Q: What does r2SCAN meta-GGA give for Hf14ZrTaO32 (P1)?
A: The volume is 11.5 Å³/atom.

Q: What does r2SCAN meta-GGA give for Y4ZrN5 (I4/mmm)?
A: The volume is 14.0 Å³/atom.

In experiments on LaFeO3 (Pnma), the volume is 12.11 Å³/atom (diffraction).
Q: What does r²SCANh give for lanthanum orthoferrite (LaFeO₃)?
A: The volume is 12.1 Å³/atom.

Q: What does r2SCAN meta-GGA give for Y₈Ir₈Si₄N (#2) (no spin)?
A: The volume is 19.5 Å³/atom.

Q: What does r2SCAN meta-GGA give for barium aluminum silicide (Ba₂Al₇Si) (#115)?
A: The volume is 23.3 Å³/atom.

Task: estimate the DFT (PBEsol) result for B82-Zr₂Al.
Answer: volume 20.0 Å³/atom

Task: estimate the HSE06 hybrid DFT result for SrGa₂(SeO₃)₄ (#2).
Answer: volume 13.9 Å³/atom

Task: estimate the r2SCAN meta-GGA result for zirconium rhodium silicide (Zr₃Rh₇Si₄) (#12).
Answer: volume 15.1 Å³/atom

Task: estimate the r²SCAN+rVV10 result for CaNi₂Zn₃ intermetallic (#191).
Answer: volume 15.2 Å³/atom

Task: estimate the r2SCAN meta-GGA result for strontium aluminum oxide (Sr₃Al₂O₆) (#155).
Answer: volume 15.3 Å³/atom

Q: What does r²SCAN+U+rVV10 give for CoTeO₃ (#62)?
A: The volume is 12.0 Å³/atom.

Task: estimate the r²SCAN+U result for CaMgTi2O6 (R3).
Answer: volume 11.1 Å³/atom

Q: What does r2SCAN meta-GGA give for barium strontium scandium oxide (Ba₂SrSc₂O₆) (#139)?
A: The volume is 16.0 Å³/atom.

Task: estimate the r2SCAN meta-GGA result for LaPdCu intermetallic (#189).
Answer: volume 20.9 Å³/atom

Q: What does r2SCAN meta-GGA give for strontium titanium oxide (Sr₂Ti₃O₈) (#12)?
A: The volume is 13.3 Å³/atom.

Task: estimate the r²SCAN+rVV10 result for Y₂Zn₃ intermetallic (#63).
Answer: volume 21.1 Å³/atom